Simulation summary

- Cs2SrV4O12 (cesium strontium vanadium oxide) in P4/mmm: r²SCAN+rVV10 volume 18.2 Å³ per atom [experiment: volume = 18.41 Å³/atom (diffraction)]
- Lu2Bi2O5Se in I-4m2: HSE06+D3 volume 15.9 Å³ per atom
- Ba4Pa2O9 in P63/mmc: DFT-r2SCAN volume 20.3 Å³ per atom
- hexagonal La2O2S in P-3m1: DFT-r2SCAN volume 19.9 Å³ per atom [experiment: volume = 19.70 Å³/atom (diffraction)]
- ZrNI (zirconium nitride iodide) in P21/c: r²SCAN+D3 volume 24.4 Å³ per atom
- Tm3In in Pm-3m: DFT-r2SCAN volume 27.0 Å³ per atom
- YZrF7 (yttrium zirconium fluoride) in P21/m: DFT-r2SCAN volume 15.6 Å³ per atom
- Si (silicon) in P21/m: DFT-r2SCAN volume 21.1 Å³ per atom [experiment: Si (Fd-3m): volume = 20.02 Å³/atom (diffraction)]
- LaMnRhGe2 (lanthanum manganese rhodium germanide) in I-4m2: DFT-r2SCAN volume 18.9 Å³ per atom
- Ca2Zr5O12 (calcium zirconium oxide) in P-1: DFT-r2SCAN volume 12.7 Å³ per atom
- Sc-Pt-Al compound Sc2Pt2Al in P4/mbm: DFT-r2SCAN volume 18.2 Å³ per atom
- Pa2GeAs2 in P4/nmm: DFT-r2SCAN volume 22.8 Å³ per atom
- Cr2V2N5 in I4/mmm: DFT-r2SCAN volume 9.3 Å³ per atom
- Mn3Pd3P2 (manganese palladium phosphide) in P-62m: DFT-r2SCAN volume 14.8 Å³ per atom
- VO (vanadium monoxide) in C2/m: DFT-HSE06 volume 9.8 Å³ per atom [experiment: VO (Fm-3m): volume = 8.57 Å³/atom (diffraction)]
- Pb3SiO5 in P-1: DFT-PBE volume 19.3 Å³ per atom